Simulation summary

Formula, Symmetry, expt., Method, "Finite-temperature volume V at 300 K (DFT-PBEsol, vibrations included) [Å3/atom]"
TaO, Pm-3m, TaO (Fm-3m): volume = 10.81 Å³/atom (diffraction), "PBEsol, at 300 K with vibrations", 12.36
SrErMg₂, P4/mmm, -, "PBEsol, at 300 K with vibrations", 30.54
Zr₅CdPb₃, P6₃/mcm, -, "PBEsol, at 300 K with vibrations", 22.28
PaIr₃, Pm-3m, volume = 16.57 Å³/atom (diffraction), "PBEsol, at 300 K with vibrations", 16.55
TbTl₇, Fm-3m, -, "PBEsol, at 300 K with vibrations", 27.64
DyMgIn, P-62m, -, "PBEsol, at 300 K with vibrations", 24.84
PaRh₂P₂, P-3m1, -, "PBEsol, at 300 K with vibrations", 16.89
NaAuSn, Pnma, volume = 22.83 Å³/atom (diffraction), "PBEsol, at 300 K with vibrations", 23.47
Li4HgP2, R3m, -, "PBEsol, at 300 K with vibrations", 15.67
NaMgGa₄, P-6m2, -, "PBEsol, at 300 K with vibrations", 19.47
Hf2TiN, Amm2, -, "PBEsol, at 300 K with vibrations", 15.83
LuUC2, R-3m, -, "PBEsol, at 300 K with vibrations", 14.79
Li₄PdHg₂Cd, I4/mmm, -, "PBEsol, at 300 K with vibrations", 16.44
Er2CBi, P63/mmc, -, "PBEsol, at 300 K with vibrations", 21.54
Ho2SbTe, P-6m2, -, "PBEsol, at 300 K with vibrations", 28.88
LaOs₄As₁₂, Im-3, -, "PBEsol, at 300 K with vibrations", 18.41
SrPd5P3, Cmcm, -, "PBEsol, at 300 K with vibrations", 16.81
NdOs₂B₂, Fddd, -, "PBEsol, at 300 K with vibrations", 14.92
L21 HoCu₂In, -, volume = 17.77 Å³/atom (diffraction), "PBEsol, at 300 K with vibrations", 17.44
Yb₂Ge, Fm-3m, Yb2Ge (Pnma): volume = 27.43 Å³/atom (diffraction), "PBEsol, at 300 K with vibrations", 28.17
SrPt2Cd4, P42/mnm, "volume = 21.71 Å³/atom (293 K, diffraction)", "PBEsol, at 300 K with vibrations", 21.60
half-Heusler LiGaSn, -, -, "PBEsol, at 300 K with vibrations", 21.89
La₄Rh₃, I-43d, volume = 25.70 Å³/atom (diffraction), "PBEsol, at 300 K with vibrations", 24.94
Ag₆ZnGa, Fm-3m, -, "PBEsol, at 300 K with vibrations", 16.51